DFT results

| Formula | Symmetry | experimental value | Method | Atomic volume [Å³/atom] |
|---|---|---|---|---|
| Pd3I4Cl2 | I4122 | - | DFT-PBE | 83.0 |
| CaUIr$_2$Ge$_6$ | P4mm, #99 | - | DFT-PBE | 19.6 |
| AlU3O6(OH)6 | R-3 | - | DFT-r2SCAN | 11.6 |
| VBr$_2$ | Fd$\bar{3}$m, #227 | - | r2SCAN+U | 26.5 |
| Hg$_3$Te$_2$Cl$_2$ | I2$_1$3, #199 | volume 29.01 Å³/atom (diffraction) | r2SCAN+D4 | 29.4 |
| Ca$_2$Al$_3$As$_3$S$_2$ | Pmn2$_1$, #31 | - | DFT-r2SCAN | 23.3 |
| Zr3Te4S | R-3m | - | DFT-r2SCAN | 28.2 |
| TiS$_2$ | Pa$\bar{3}$, #205 | TiS2 (C2/m): volume 39.12 Å³/atom (diffraction) | DFT-PBE | 18.1 |